Simulation summary

niobium nitride NbN [P-62m, No. 189]
functional: r2SCAN
resistivity from phonons at 300 K (in the basal plane): 13.95 μΩ cm
resistivity from phonons at 300 K (along c): 15.64 μΩ cm
electron-phonon coupling constant λ: 0.129
electrons' mean free path at 300 K: 27.01 nm
observed: NbN (Fm-3m): electron–phonon coupling constant = 0.906 (by McMillan's formula); NbN (cubic, Fm-3m): resistivity = 58 μΩ cm

TiWN [P3m1], on the lattice of TiWC
functional: PBEsol
resistivity from phonons at 300 K (in the basal plane): 18.21 μΩ cm
resistivity from phonons at 300 K (along c): 14.90 μΩ cm
electron-phonon coupling constant λ: 0.446
electrons' mean free path at 300 K: 6.070 nm

D022 HfAl3 [I4/mmm, No. 139]
functional: PBEsol
resistivity from phonons at 300 K (in the basal plane): 9.659 μΩ cm
electron-phonon coupling constant λ: 0.203
electrons' mean free path at 300 K: 16.25 nm

TiMoN2 [P-6m2]
functional: r2SCAN
remark: doubtful
resistivity from phonons at 300 K (in the basal plane): 33.27 μΩ cm
resistivity from phonons at 300 K (along c): 95.98 μΩ cm
electron-phonon coupling constant λ: 0.173
electrons' mean free path at 300 K: 8.251 nm